rev-vdW-DF2 gives orthorhombic InGaAsSb [#25] a calculated band gap of 0.00 eV.

LDA gives InAlGa2N3P [Pm] (-3% biaxial strain in the (001) plane, other dimensions held) a calculated band gap of 0.00 eV.

PBE gives triclinic Zn4HfGeSi2N8 [#1] a calculated band gap of 2.37 eV.

PBE gives tetragonal Al3As2Sb [#119] (-1% biaxial strain in the (001) plane) a calculated band gap of 1.11 eV.

HSE06@PBE gives As2O3 [P-3m1] a calculated band gap of 1.79 eV. When As2O3 (phase not stated) is measured, the band gap is 4.0 eV.

PBE0 predicts that rhombohedral Ge2SeTe [#166] has a calculated band gap of 0.88 eV.

r2SCAN gives Ga6PNAs3Sb [Cm] (+1% biaxial strain in the (010) plane) a calculated band gap of 0.00 eV.

LDA predicts that hexagonal Ag7AuIn4 [#187] (at 8 GPa) has a calculated band gap of 0.00 eV.

HSE06@PBE predicts that tetragonal barium triselenide [#113] (+1.5% biaxial strain in the (001) plane) has a calculated band gap of 1.80 eV. In the lab, unstrained BaSe3 (P-421m) shows a band gap of 1.6 eV (powder, optical absorption edge).

PBE+D2 gives monoclinic GaNbSe4 [#10] a calculated band gap of 0.00 eV.

r2SCAN gives HNiO2 [Cmcm] (remark: doubtful) a calculated band gap of 0.00 eV. In experiments on HNiO2 (phase not stated), the optical gap is 1.75 eV (approximate, n-type, charged electrode material, optical absorption).

r²SCAN+D3(BJ) predicts that hexagonal TiReS2Te2 [#187] has a calculated band gap of 0.00 eV.

HSE06@PBE gives a free-standing 2D crystal of ZrSnS4 (+1% biaxial strain in its plane) a calculated band gap of 1.18 eV.

MS2 gives trigonal GeBi2Sb2Te7 [#164] (-2.4% biaxial strain in the (0001) plane) a calculated band gap of 0.17 eV.

revPBE gives trigonal Zn2SeTe [#156] (at 8 GPa) a calculated band gap of 0.85 eV. In the lab, ZnSe0.5Te0.5 (alloy, F-43m) at ambient pressure shows a band gap of 2.3 eV.

GFN1-xTB (tight binding) gives trigonal TaSi3C4 [#156] a calculated band gap of 0.00 eV.

PBE gives trigonal Ti2Nb3CrN6 [#156] (+2% uniaxial strain along [11-20]) a calculated band gap of 0.00 eV.

GW (G0W0@LDA) predicts that cubic strontium titanium oxide has a calculated band gap of 3.27 eV. Experiment gives it a band gap of 3.3 eV (perovskite).

B3LYP gives trigonal Cd2HgS3 [#156] a calculated band gap of 1.57 eV.

HSE06@PBE predicts that WSeTe [P63mc] (-0.75% biaxial strain in the (0001) plane) has a calculated band gap of 1.07 eV.

PBE predicts that HfNiSi [F-43m] (+3% biaxial strain in the (001) plane, other dimensions held) has a calculated band gap of 0.47 eV.

PBE0 predicts that orthorhombic W2MoSi6 [#21] (+0.5% biaxial strain in the (001) plane) has a calculated band gap of 1.00 eV.

LDA gives cubic Si7Ge [#215] a calculated band gap of 0.26 eV.

HSE06@PBE predicts that tetragonal TaNbO5 [#107] has a calculated band gap of 3.17 eV.

PBEsol predicts that orthorhombic sodium niobium oxide [#62] has a calculated band gap of 2.02 eV. Experimentally, NaNbO3 (Pbcm) has a band gap of 3.48 eV.

r2SCAN gives rock salt manganese monosulfide (on the lattice of CdS) a calculated band gap of 0.72 eV.

HSE06@PBE gives trigonal Ga5AlAs6 [#156] a calculated band gap of 1.39 eV.

PBE+D3 gives trigonal Ga4SeS3 [#156] (-0.8% biaxial strain in the (0001) plane) a calculated band gap of 1.49 eV.

HSE06@PBE gives GeSiO4 [P3] (P3 order with 62% unlike pairs) a calculated band gap of 5.59 eV.

PBE predicts that gamma-magnesium hydride [#60] (+1% biaxial strain in the (001) plane) has a calculated band gap of 3.73 eV.

vdW-DF-cx predicts that rhombohedral MgZn4S3Se2 [#160] has a calculated band gap of 1.75 eV.

LDA predicts that orthorhombic BaAl2Si2 [#62] has a calculated band gap of 0.00 eV.